Calculated properties

According to LDA, ZnScIrPt (F-43m) has a mean atomic volume of 14.6 Å3/atom.
At the r2SCAN+SOC level, palmierite-type strontium orthovanadate shows a mean atomic volume of 14.1 Å3/atom. As measured, it has a volume of 14.10 Å³/atom (diffraction).
At the LDA level, SrPdRhGe2 (No. 119) shows a formation energy of -0.76 eV atom⁻¹.
According to r2SCAN, Sr4SbAs (No. 63) has an average distance from As to its 9 nearest neighbors of 3.451 Å.
At the PBEsol level, SrAl2O4 (strontium aluminate) (No. 5) ((010)-plane biaxial strain: +1.5%, cell clamped out of plane) shows a lowest q = 0 optical phonon frequency ν_opt (minus sign if imaginary) of 61.98 cm^-1, an average ε∞ of 2.938 and a long-wavelength index of refraction (isotropic average) of 1.714. Measurements on unstrained SrAl2O4 (P21) find a refractive index of 1.649 (at 589 nm, least principal value).
According to vdW-DF2, γ′-trinickel aluminide ([001] axis strained uniaxially by +2%) (remark: without LO-TO splitting) has a highest optical phonon frequency at Γ of 285 cm^-1.
According to HSE06, CsKPtH2 (No. 160) (in the CsRbPtH2 lattice) has a calculated band gap of 3.13 eV.
At the PET-MAD-S 1.6 (machine-learned potential) level, Pb2CdSn2S5 (No. 166) (-0.75% (0001) biaxial strain) shows a mean atomic volume of 24.4 Å3/atom.
At the LDA level, KRbSnCl6 (No. 156) (remark: doubtful: it includes the strain energy of another functional's geometry) shows a formation energy of -1.63 eV atom⁻¹.
At the GW (G₀W₀@PBEsol) level, Ba2ScO3Cl (No. 129) shows a calculated band gap of 4.82 eV.
According to r2SCAN+SOC, Cs2NaInI4 (No. 10) has a calculated band gap of 2.97 eV.
At the PBEsol level, CaBeSbH (P3m1) shows a formation energy of -0.61 eV atom⁻¹.
According to MACE-MPA-0 (machine-learned potential), Nb3Ta2Mo4 (No. 164) has a polycrystalline shear modulus in the Voigt-Reuss-Hill approximation of 72.28 GPa, a Young's modulus (Voigt–Reuss–Hill average) of 197.8 GPa, an elastic stiffness constant C11 of 350.8 GPa, an elastic stiffness constant C12 of 191.6 GPa, an elastic stiffness constant C13 of 220.5 GPa and an elastic stiffness constant C33 of 293.0 GPa.
At the PET-OMat-S (machine-learned potential) level, Zn3HfTi2N6 (No. 12) (remark: without LO-TO splitting) shows a highest optical phonon frequency at Γ of 687 cm^-1.
At the PBEsol level, CsKRb2Mg4P4 (No. 107) shows a lowest q = 0 optical phonon frequency ν_opt (minus sign if imaginary) of 64.24 cm^-1, an average ε∞ of 6.392, a long-wavelength index of refraction (isotropic average) of 2.528 and a linear birefringence (e-ray index minus o-ray index) of -0.244.
At the r2SCAN+D4 level, Cu2SiO4 (I-42d) (+1.6% biaxial strain in the (001) plane, other dimensions held) shows a D(E) averaged from about 0.4 eV below to about 0.4 eV above EF of 0.400 states/eV per atom, a spin polarization near EF of -80.41 %, a largest single-site spin moment (m_max) of 0.701 Bohr magnetons, an E_strain of 5.772 meV per atom and an average in-plane stress (tensile positive) of 5.038 GPa.
According to HISS, WNbRuNi (No. 47) has a mean atomic volume of 14.1 Å3/atom.
According to MACE-MPA-0 (machine-learned potential), Nb4Ru2Mo3 (No. 164) has an elastic stiffness constant C44 of 111.1 GPa, a VRH Poisson's ratio of 0.341, a speed of sound (longitudinal, polycrystalline) of 6.347 km s⁻¹, a S-wave velocity of the polycrystalline material of 3.118 km s⁻¹ and a Debye temperature from elastic wave velocities of 411.2 K.
At the HSE06 level, 2H delafossite cuprous aluminate (-4.5% strain along the [1-100] axis, no transverse cell relaxation) shows a calculated minimum direct energy gap of 3.811 eV.
According to PBEsol, Cs2AgBr (No. 123) has a B0 of 13 GPa.
At the HSE06 level, spinel cadmium indate (No. 227) (+1.2% (111) biaxial strain) (remark: without LO-TO splitting) shows a highest optical phonon frequency at Γ of 599 cm^-1.
According to r2SCAN+D3(BJ), LuH2Br (No. 166) has a length of lattice vector a of 3.630 Å, a unit-cell edge length c of 30.48 Å, a volumetric mass density of 7.360 g/cc and an avg. NN distance rNN of 2.292 Å.
According to r2SCAN, Pd5Sn (No. 12) (-1.5% (010) biaxial strain) has a longest Pd–neighbour distance in the first coordination sphere of 2.855 Å and an out-of-plane strain normal to (010) of 2.091 %.
According to WC, NiAs-type PtSn (No. 194) (+0.8% (11-20) biaxial strain) has a mean atomic volume of 20.5 Å3/atom. Experimentally, unstrained PtSn (P63/mmc) has a volume of 19.91 Å³/atom (diffraction).
At the MACE-MPA-0 (machine-learned potential) level, CsRbK2Cd4As4 (No. 12) ([001] axis strained uniaxially by +1.2%) shows an E_strain of 0.783 meV per atom and a uniaxial stress (tension positive) of 0.632 GPa.
According to GLLB-SC, BaSr2CaSe4 (P2/m) (-3% uniaxial strain along [100]) has a calculated minimum direct energy gap of 3.981 eV.
At the PBEsol level, Fr2SnCl4 (I4/mmm) shows a mean atomic volume of 37.8 Å3/atom.
At the LDA level, LiNbRhGa (F-43m) shows a hole conductivity effective mass (directional harmonic mean) of 0.238 m_e.
According to EAM (force field), FePdCu2 (No. 99) (remark: without LO-TO splitting) has a highest optical phonon frequency at Γ of 262 cm^-1.
At the r2SCAN level, NaCaSeCl (R3m) shows an average electron effective mass of 0.38 m_e.
According to r2SCAN, B20 nickel monosilicide (No. 198) (-3% (001) biaxial strain) has a calculated band gap of 0.00 eV. Measurements on unstrained NiSi (Pnma) find a band gap of 0 eV (a metal, no gap).
At the PBEsol level, Si (silicon) (No. 206) (+0.5% (110) biaxial strain) shows an E_strain of 0.531 meV per atom and an average in-plane stress (tensile positive) of 1.003 GPa.